Zr3Ir (I-42m): calculated and measured properties

Band gap. Calculations give 0.00 eV with DFT (PBEsol), 0.00 eV with DFT-LDA, 0.00 eV with HSE06 hybrid DFT, 0.00 eV with r2SCAN meta-GGA, 0.00 eV with r2SCAN+rVV10, 0.00 eV with DFT (PBE) and 0.00 eV with HISS. Experiment gives 0 eV (a metal, no gap).

Volume. Calculations give 20.08 Å³/atom with DFT (PBEsol), 20.79 Å³/atom with r2SCAN meta-GGA, 20.84 Å³/atom with PET-MAD-S 1.6 (machine-learned potential), 20.57 Å³/atom with r2SCAN+rVV10 and 20.84 Å³/atom with DFT (PBE). In the lab it is 20.59 Å³/atom (diffraction).

Debye temperature. Calculations give 211 K with r2SCAN meta-GGA. Measurements give 190 K (polycrystal, calorimetric, T^3 term of the low-temperature heat capacity).

Lattice constant a. Calculations give 10.77 Å with r2SCAN meta-GGA. Experiment gives 10.788 Å (diffraction).

Lattice constant c. Calculations give 5.725 Å with r2SCAN meta-GGA. Experiment gives 5.662 Å (diffraction).